Calculated properties

1. Pt7AlGe2 in I4/mmm: PET-OMat-S (machine-learned potential) (remark: without LO-TO splitting) top zone-centre optical mode 246 cm⁻¹
2. Li₂HgGeS₃Se in P1, ordered P1 structure with 67% unlike-atom pairs: SevenNet-0 (machine-learned potential) atomic volume 23.2 A^3/atom
3. MgPd₂O₃ in C2/m: DFT-PBEsol atomic volume 10.9 A^3/atom
4. V5Mn4Cu in P4/mmm: DFT-r2SCAN calculated bandgap energy 0.00 eV
5. Ag₂HfSeO₆ in Fm-3m: DFT (LDA) (remark: doubtful: it includes the strain energy of another functional's geometry) formation energy per atom -1.38 eV atom⁻¹
6. NiTi in P-3, -1% biaxial strain in the (0001) plane: DFT-r2SCAN DOS within ~0.4 eV of E_F 1.051 states/eV per atom, energy relative to the unstrained structure 1.345 meV atom⁻¹, avg. in-plane stress (+ = tension) -1.702 GPa
7. Ti₂PSb in P6₃/mmc, uniaxially strained by +2% along [11-20]: DFT-HSE06 calculated bandgap energy 0.00 eV
8. CsNaOsO4 in I-4: RPA@r2SCAN (remark: doubtful: it includes the strain energy of another functional's geometry) formation energy per atom -1.41 eV atom⁻¹
9. Y₂MoO₆ in Aea2, in the Bi₂MoO₆ lattice: DFT-PBEsol average nearest-neighbor distance 1.988 Å, mean bond length between the Y site and its 6 nearest neighbours 2.335 Å
10. Ru₃Pt in Imm2: DFT-HSE06 formation energy per atom 0.08 eV atom⁻¹
11. AlCuS₂ in R-3m: DFT-HSE06 atomic volume 18.6 A^3/atom [experiment: AlCuS2 (I-42d): volume 18.38 Å³/atom (diffraction)]
12. Fe₃Ni₅ in R-3m, P = 2.5 GPa: DFT-PBEsol net magnetic moment μ 1.32 μ_B/atom
13. C3H3BrO2 in Cmc21, at 3 GPa: HSE06+BSE median energy of optical transitions 7.816 eV
14. SrSc₄Ga₅ in P4/mmm: WC+SOC calculated bandgap energy 0.00 eV
15. MgHg₄Zn₃Te₈ in P3m1: DFT-HSE06 atomic volume 32.7 A^3/atom
16. Hg3ZnS2Se2 in Cmm2: B1WC calculated minimum direct band gap 0.560 eV, median energy of optical transitions 4.140 eV
17. MgCu₂TiTe₄ in Amm2: DFT-r2SCAN calculated density 5.111 g/cc, average nearest-neighbor distance 2.596 Å
18. 2H-VS₂: rev-vdW-DF2 net magnetic moment μ 0.25 μ_B/atom
19. HfZrTaSe6 in Cm, on the lattice of HfZrTaS6: r2SCAN+D3(BJ) bulk modulus K 74 GPa
20. LaCoGe2 in Cmcm: MS-PBEl (remark: doubtful: it includes the strain energy of another functional's geometry) formation energy per atom -0.72 eV atom⁻¹
21. Mg₃La₃RuPd₂ in P-62m: r2SCAN+rVV10 atomic volume 23.3 A^3/atom
22. C₄H₂₀Cl₆Ir₂O₆ in P-1, uniaxially strained by +1.5% along [100]: optB88-vdW calculated minimum direct band gap 2.146 eV
23. LiGaSnSe₄ in Aem2: vdW-DF-cx (remark: doubtful: it includes the strain energy of another functional's geometry) ΔE relative to the I-4 configuration 42.33 meV atom⁻¹
24. TiWIrCu in Pm: SevenNet-0 (machine-learned potential) (remark: doubtful: it relaxed to a cell whose proportions differ from the given one's by over 8%) G_VRH 48.89 GPa, VRH-averaged elastic modulus E 137.6 GPa, ν_H 0.407, v_L (polycrystal) 4.695 km s⁻¹, speed of sound (shear waves, polycrystal) 1.857 km s⁻¹, Debye temperature (elastic) 258.2 K
25. SnPt₄S₇Se₃ in P3m1, P = 6 GPa: r2SCAN+D3(BJ) DOS within ~0.4 eV of E_F 0.133 states/eV per atom
26. RhAl in P213, on the lattice of PdAl: PET-OMAD-S (machine-learned potential) v_L (polycrystal) 5.358 km s⁻¹, speed of sound (shear waves, polycrystal) 2.647 km s⁻¹, Debye temperature (elastic) 365.0 K
27. Bi₈SeS₅ in C2/m: vdW-DF-C09 DOS within ~0.4 eV of E_F 0.201 states/eV per atom
28. Ag₂InBi₂ in P2₁/m: DFT-PBEsol calculated density 9.928 g/cc, average nearest-neighbor distance 2.899 Å, unit cell dimension a 5.990 Å, lattice parameter b 4.389 Å, cell length c 9.540 Å, conventional unit cell angle β 93.34 deg
29. Co2Ru2NiAg in Amm2: BEEF-vdW (remark: doubtful: it includes the strain energy of another functional's geometry) formation energy per atom 0.38 eV atom⁻¹
30. CeNiSi in P63/mmc: SevenNet-0 (machine-learned potential) atomic volume 18.8 A^3/atom
31. Ti₄VIn₃ in I4/mmm, uniaxially strained by +1% along [100]: PET-OMAD-S (machine-learned potential) atomic volume 17.5 A^3/atom
32. gray Se, uniaxially strained by +4.5% along [11-20]: rev-vdW-DF2 harmonic average of the effective mass of holes over crystal directions 0.294 m_e, energy relative to the unstrained structure 2.452 meV atom⁻¹, uniaxial stress (tension positive) 0.681 GPa [experiment: unstrained Se (trigonal, P3121): hole mass 1.4 m_e (density-of-states)]